Calculated properties

At the DFT (PBEsol) level, tetragonal silver thiogallate (biaxially strained by -1.5% in the (110) plane) (remark: without LO-TO splitting) shows a highest-frequency Γ mode without LO–TO splitting of 363 cm-1. Experiment gives unstrained AgGaS2 (I-42d) a highest zone-centre phonon of 368.3 cm⁻¹ (E(TO) mode).
According to SCAN, Au2In2SeS3 (Cm) (remark: doubtful: it includes the strain energy of another functional's geometry) has an enthalpy of formation of -0.48 eV/atom.